DFT results

crystal & symmetry & system & method & volume [Å³ per atom] & observed \\
\hline
Pd$_{2}$NiIn & P4/mmm & - & WC & 14.9 & - \\
Ni2In-type strontium difluoride & - & under an applied pressure of 12 GPa & r2SCAN-L & 12.4 & SrF2 (Fm-3m) at ambient pressure: volume 16.26 Å³/atom (diffraction) \\
Ni$_{6}$Ga$_{2}$Al & C2/m & - & PBEsol & 11.4 & - \\
rubidium orthosilicate & P$\bar{1}$ & [100] axis strained uniaxially by -1% & MACE-MPA-0 (machine-learned potential) & 20.8 & - \\